Calculated properties

1:2 ordered perovskite Nb2MgBa3O9, at p = 5 GPa / PBEsol / volume 13 Å³ per atom; vs experiment: Nb2MgBa3O9 (P-3m1) at ambient pressure: volume = 13.65 Å³/atom (diffraction)